Simulation summary

When In2CuAsS2 (I-4m2, tetragonal) is calculated with hybrid DFT (HSE06), the calculated bandgap is 0.66 eV.
When chalcopyrite zinc silicon phosphide (ε_[110] = -3%, uniaxial) is calculated with HSE12s, the calculated bandgap is 1.96 eV. Measurements on unstrained ZnSiP2 (I-42d) find a band gap of 2.08 eV (300 K, pseudodirect, reflectance spectra).
When double perovskite Sr2AlTaO6 (Fm-3m) (+1% biaxial strain in the (110) plane) is calculated with rSCAN, the calculated bandgap is 4.07 eV.
When Ni4TeS3 (Pm) (-0.75% uniaxial strain along [100]) is calculated with hybrid DFT (HSE06), the calculated bandgap is 0.00 eV.
When sodium indate (NaInO2) (P63/mmc, hexagonal) (using the NaYO2 cell parameters) is calculated with WC, the calculated bandgap is 1.32 eV. When unstrained NaInO2 (rhombohedral delafossite, R-3m) is measured, the band gap is 3.9 eV (powder, diffuse reflectance spectroscopy).
We ran rVV10 on ordered W0.5Mo0.5Se2 (Cm, monoclinic) and found that its calculated bandgap is 0.86 eV. When W0.5Mo0.5Se2 (monolayer, P63/mmc) is measured, the optical gap is 1.65 eV (monolayer, 12 K, photoluminescence).
We ran DFT (r2SCAN) on Mg3SSe2 (Immm, orthorhombic) and found that its calculated bandgap is 2.68 eV.
We ran hybrid DFT (HSE06) on Cu2Ca2AsSb (P-6m2, hexagonal) (biaxial ε∥ = +1.2%, (10-10) plane) (remark: doubtful) and found that its calculated bandgap is 0.26 eV.